Simulation summary

We ran PBE on potassium niobium sulfide (KNbS3) (space group R3m) (remark: without LO-TO splitting) and found that its highest-frequency Γ mode without LO–TO splitting is 391 cm-1.
Measurements on unstrained ZnS (F-43m) find a highest zone-centre phonon of 278 cm⁻¹ (at 16 K, by Raman scattering). When zinc blende ZnS (space group F-43m) (-2% biaxial strain in the (001) plane) is calculated with LDA (remark: without LO-TO splitting), the highest-frequency Γ mode without LO–TO splitting is 304 cm-1.
We ran PET-OMAD-S (machine-learned potential) on InGaAlAs3 (space group Imm2) (remark: without LO-TO splitting) and found that its highest-frequency Γ mode without LO–TO splitting is 352 cm-1.
When InGa7Te3Se5 (space group P3m1) is calculated with PET-MAD-S 1.6+D3(BJ) (machine-learned potential) (remark: without LO-TO splitting), the highest-frequency Γ mode without LO–TO splitting is 306 cm-1.